Computed values

crystal  symmetry  case  functional  remark  result  experiment
magnesium cadmium copper oxide MgCdCu₂O₄  Pm, no. 6  -  GGA-PBEsol  -  volume 12.4 Å^3/atom  -
CdTeMoO6  P-421m  -2.4% biaxial strain in the (001) plane  HSE06@PBE  -  theoretical direct gap Eg,dir 4.572 eV  unstrained CdTeMoO6 (tetragonal, P-421m): band gap 3.59 eV
MgSiN₂ (magnesium silicon nitride)  P3m1, no. 156  at the lattice parameters of MgGeN₂  HSE06 hybrid DFT  -  theoretical direct gap Eg,dir 2.086 eV  MgSiN2 (Pna21): smallest direct gap 6.35 eV (film, optical transmittance)
zincblende GeSi  F4̄3m, no. 216  under biaxial strain of +1% in the (001) plane, other dimensions fixed  GGA-PBEsol  -  energy difference ΔE with respect to the unstrained lattice 2.438 meV atom⁻¹; average in-plane stress (tensile positive) 1.855 GPa  -
antifluorite Mg2Sn  Fm-3m  -  r2SCAN meta-GGA  -  formation energy per atom -0.26 eV atom⁻¹  formation enthalpy -76.57 kJ/mol
Ce-Rh-Cd-In compound CeRhCd₂In₃  P4̄m2, no. 115  -  GGA-PBEsol  -  formation energy per atom -0.35 eV atom⁻¹  -
palladium nickel germanide PdNi₃Ge₄  Pm, no. 6  under biaxial strain of -0.8% in the (010) plane  GGA-PBEsol  -  volume 13.7 Å^3/atom  -
La3Pb  Pm-3m  -  GGA-PBEsol  -  formation energy per atom -0.42 eV atom⁻¹  -
Sn3Ge2Pb  P3m1  -  revPBE  -  average DOS within approximately ±0.2 eV of the Fermi level 0.203 states/eV per atom  -
magnesium mercury zinc oxide Mg₃HgZn₂O₆  P3m1, no. 156  -  AM05  doubtful: it includes the strain energy of another functional's geometry  formation energy per atom -1.82 eV atom⁻¹  -
AsIn₂P  P4̄m2, no. 115  under biaxial strain of +1% in the (001) plane  GGA-PBE  -  theoretical band gap 0.23 eV  -
B2 PdMn  Pm-3m  -1.5% biaxial strain in the (110) plane  GGA-PBEsol  -  net spin moment 0.00 Bohr magnetons per atom  -
open-framework silicon (Si24)  -  under biaxial strain of +3% in the (100) plane  SevenNet-0 (machine-learned potential)  -  volume 22.8 Å^3/atom  unstrained Si (Fd-3m): volume 20.02 Å³/atom (298 K, diffraction)
magnesium zinc oxide Mg₄Zn₃O₇  R3m, no. 160  -  GGA-PBE  -  electron effective mass m* 0.31 m₀  -
zirconium tantalum nitride Zr₂TaN₃  P3̄m1, no. 164  -  PET-OMat-S (machine-learned potential)  -  volume 11.6 Å^3/atom  -
BaHfO₆SrTi  P4/nmm, no. 129  under biaxial strain of -1.5% in the (001) plane  r2SCAN meta-GGA  -  theoretical band gap 2.26 eV  -